Computed values

In experiments on Ti (P63/mmc), the band gap is 0 eV (a metal, no gap). With rev-vdW-DF2, we obtain for hexagonal close-packed Ti a calculated VBM–CBM gap of 0.00 eV. With GGA-PBE, we obtain for ordered Zr0.5Ti4.5Ge3 (space group Amm2) (at 9 GPa) a calculated VBM–CBM gap of 0.00 eV. With GGA-PBE, we obtain for LiGa2 (space group P6/mmm) a calculated VBM–CBM gap of 0.00 eV. Calculations on Pb6SeS2Te3 (space group P31m) with HSEsol yield a calculated VBM–CBM gap of 1.33 eV. Calculations on HfSnSSe3 (space group P3m1) (-1.5% biaxial strain in the (0001) plane) with GW (G₀W₀@PBE) yield a calculated VBM–CBM gap of 0.81 eV. Calculations on Cu7AuIn4 (space group P2/m) with GGA-PBEsol yield a calculated VBM–CBM gap of 0.00 eV. With GGA-PBEsol, we obtain for Ba2ZrPbO6 (space group P4/mmm) (+3% biaxial strain in the (001) plane) (remark: doubtful: the gap is so narrow that the bands may be crossed or inverted) a calculated VBM–CBM gap of 0.02 eV. Calculations on ordered W0.5Mo0.5Se1.5Te0.5 (space group P3m1) (-1.5% uniaxial strain along [1-100]) with HSE06@PBE yield a calculated VBM–CBM gap of 1.08 eV. In the lab, SiC (P63mc) shows a band gap of 3.2 eV (2H). With GW (G₀W₀@PBE), we obtain for 2H-SiC (space group P63mc) a calculated VBM–CBM gap of 3.17 eV. Experiment gives Sr2CaWO6 (double perovskite, P21/c) at ambient pressure a band gap of 3.51 eV (powder, optical gap quoted from earlier work). With HSE06@PBE, we obtain for Sr2CaWO6 (space group Fm-3m) (at 8 GPa) a calculated VBM–CBM gap of 4.75 eV. Calculations on CrMoO6 (space group P4/mbm) with GGA-PBEsol yield a calculated VBM–CBM gap of 0.00 eV. With rev-vdW-DF2, we obtain for Sr2NbTiO6 (space group P4/mmm) (+4.5% biaxial strain in the (100) plane) a calculated VBM–CBM gap of 0.00 eV. With PBE+D3(BJ), we obtain for ordered CdSe0.5Te0.5 (space group R3m) (+1% biaxial strain in the (0001) plane) a calculated VBM–CBM gap of 0.24 eV. With GGA-PBE, we obtain for a 2D slab of ordered BiInSe0.5Te2.5 a calculated VBM–CBM gap of 0.59 eV. Calculations on Ca2NH (space group P-3m1) (-1% uniaxial strain along [0001]) with GW (G₀W₀@PBE) yield a calculated VBM–CBM gap of 2.42 eV. Calculations on a 2D slab of PbCl2 with HSE06@PBE yield a calculated VBM–CBM gap of 4.00 eV.